Computed values

## MnGa2Se4 (I-4)
N12 results
maximum spin magnetic moment on a single atom: 4.084 μ_B
median optical transition energy: 4.513 eV
experiment: ordered moment 4.8 μB (for Mn, neutron powder diffraction at 4.2 and 3 K)

## ScFeO3 (R-3c)
HSE06 hybrid DFT results
maximum spin magnetic moment on a single atom: 0.965 μ_B
experiment: ScFeO3 (R3c): ordered moment 3.71 μB (for Fe, 5 K, neutron powder diffraction)

## cubic Rb2LiNiF6 (Fm-3m), antiferromagnetic order between adjacent (001) planes
r2SCAN-L results
remark: doubtful: the cells may differ in a second way, such as a distortion that only some of them made, so their differences needn't come from the stated change
maximum spin magnetic moment on a single atom: 0.814 μ_B

## tetragonal RbLi2CrO4 (I-42m), antiferromagnetic order between adjacent (110) planes
vdW-DF-cx results
maximum spin magnetic moment on a single atom: 0.850 μ_B

## hexagonal MnMoIr6 (P-6m2), uud spin arrangement
rMS-RPBEl results
maximum spin magnetic moment on a single atom: 3.163 μ_B
relative total energy (ferromagnetic start = 0): 78.89 meV per Mn atom

## tetragonal LaCrCl2F4 (I4/mmm), (001) biaxial strain, ε∥ = +2%, ε⊥ = 0
HSE06 hybrid DFT results
maximum spin magnetic moment on a single atom: 2.603 μ_B

## rutile vanadium(IV) oxide
HSE12 results
maximum spin magnetic moment on a single atom: 0.887 μ_B

## tetragonal BaCaMnO4 (I4mm), uniaxial [001] strain of +1%
r2SCAN-L results
maximum spin magnetic moment on a single atom: 2.573 μ_B

## tetragonal RbMnSb (P4/nmm), same cell size and shape as RbMnBi
r2SCAN meta-GGA results
maximum spin magnetic moment on a single atom: 4.430 μ_B
experiment: unstrained RbMnSb (P4/nmm): ordered moment 4.22 μB (for Mn, at 9.9 K, by neutron diffraction)

## monoclinic Rb2Mn3O4 (C2/c)
r2SCAN meta-GGA results
maximum spin magnetic moment on a single atom: 4.380 μ_B

## orthorhombic CdMnOS (Pmmn), parallel spins
HSE06 hybrid DFT results
maximum spin magnetic moment on a single atom: 4.334 μ_B

## tetragonal K2FeF5 (P4/mmm)
HSE06 hybrid DFT results
maximum spin magnetic moment on a single atom: 4.309 μ_B
experiment: K2FeF5 (Pna21): ordered moment 3 μB (for Fe, extrapolated to 0 K)

## trigonal Sr2MnZnO2SeS (P3m1)
DFT (PBEsol) results
maximum spin magnetic moment on a single atom: 4.198 μ_B

## trigonal Ti4TaCrC4 (P3m1)
DFT-LDA results
remark: doubtful
maximum spin magnetic moment on a single atom: 0.000 μ_B

## trigonal W2MoVTe8 (P3m1), -1.5% isotropic strain within the (0001) plane
MS0 results
maximum spin magnetic moment on a single atom: 1.107 μ_B

## trigonal Ce2CN2O2 (P-3m1), same cell size and shape as Yb2CN2O2
HSE06 hybrid DFT results
maximum spin magnetic moment on a single atom: 0.917 μ_B

## trigonal Eu2H3Cl (P-3m1), +1.6% isotropic strain within the (0001) plane
DFT (PBEsol) results
maximum spin magnetic moment on a single atom: 6.660 μ_B
E_strain: 2.628 meV per atom
mean in-plane normal stress in the tension-positive convention: 1.739 GPa

## tetragonal Na2MnSnSe4 (I-4), +2.4% strain along [001], no Poisson relaxation
DFT (PBEsol) results
maximum spin magnetic moment on a single atom: 4.115 μ_B
E_strain: 0.753 meV per atom
stress along the uniaxial loading direction (positive for tension): 0.420 GPa

## trigonal MgMoF6 (P-31c), -0.8% isotropic strain within the (0001) plane
r2SCAN meta-GGA results
maximum spin magnetic moment on a single atom: 1.288 μ_B
E_strain: 0.300 meV per atom
mean in-plane normal stress in the tension-positive convention: -0.480 GPa

## monoclinic MnS6F2 (C2/m), -1.2% isotropic strain within the (010) plane
r2SCAN+rVV10 results
maximum spin magnetic moment on a single atom: 4.546 μ_B
E_strain: 1.801 meV per atom
mean in-plane normal stress in the tension-positive convention: -1.158 GPa

## A15 V3Ga (Pm-3n), spins alternating (111) planes
r2SCAN meta-GGA results
remark: doubtful
maximum spin magnetic moment on a single atom: 1.079 μ_B

## tetragonal Ti2ReIr2CoAl2 (P-4m2)
DFT (PBEsol) results
remark: doubtful
maximum spin magnetic moment on a single atom: 0.204 μ_B

## monoclinic FeCo2Te4 (C2/m)
HSE06 hybrid DFT results
maximum spin magnetic moment on a single atom: 2.073 μ_B

## CdMoF6 (R-3), +1.6% biaxial strain in the (0001) plane, other dimensions held
r2SCAN meta-GGA results
maximum spin magnetic moment on a single atom: 1.283 μ_B